Task: estimate the r2SCAN result for Mn$_{5}$Y$_{3}$O$_{12}$ (space group Pm, no. 6) (remark: the magnetic order is undecided).
Answer: magnetization M 0.2 μ_B/atom

As measured, Rb2S (Fm-3m) has a volume of 37.31 Å³/atom (diffraction).
Q: What does r2SCAN give for anticotunnite Rb$_{2}$S?
A: The average volume per atom is 35 Å³/atom.

Task: estimate the PBEsol+DMFT at 600 K result for Li2PdF4 (space group I4/mmm) (double counting: following, kelvin: 600).
Answer: proportion of states on the magnetic ions at the poorer edge of the DMFT band gap, defined as 0 if the gap is absent or set by a broad band 73 %

Task: estimate the HSE06 result for BeRbP (space group C2/m, no. 12).
Answer: theoretical bandgap energy 2.7 eV